| formula | space group | theory | calculated electronic band gap [eV] | expt. |
|---|---|---|---|---|
| Tl₂TiCl₆ | #225 | HSE06 | 3.0 | - |
| KAgSc₂O₄ | #164 | HSE06 | 4.3 | - |
| AuIBr₂Cl₂ | #2 | HSE06 | 1.3 | - |
| AgBiI₄ | #10 | HSE06 | 1.9 | AgBiI4 (rudorffite, hexagonal setting, R-3m): band gap = 1.72 eV (powder, UV-vis diffuse reflectance) |